{"formula": "magnesium aluminate spinel", "sg": "#227", "case": "+1.2% uniaxial strain parallel to [111]", "xc": "r2SCAN+D3(BJ)", "remark": "without LO-TO splitting", "highest phonon wavenumber at q = 0 (without LO–TO splitting) [cm⁻¹]": 772, "measured": "unstrained MgAl2O4 (cubic spinel, Fd-3m): highest zone-centre phonon 768 cm⁻¹ (single crystal, confocal Raman)"}
{"formula": "ZnCd2Al2Se6", "sg": "#1", "xc": "GGA-PBEsol", "remark": "without LO-TO splitting", "highest phonon wavenumber at q = 0 (without LO–TO splitting) [cm⁻¹]": 351}